First-principles data

In the lab, PbTe (rock salt, Fm-3m) shows a band gap of 0.19 eV (4 K, earlier experiment). According to HSE06, zinc-blende PbTe [F-43m, #216] has a calculated Eg of 1.0 eV.
At the MS-B86bl level, Ti3Ni2Ga [P4/mmm] shows a calculated Eg of 0.0 eV.
At the HSE06 level, tetragonal CuPt2W [P4/mmm, #123] (-1.5% biaxial strain in the (100) plane) shows a calculated Eg of 0.0 eV.
At the rVV10 level, rhombohedral Al2Ga2In3Sb7 [R3m, #160] shows a calculated Eg of 0.0 eV.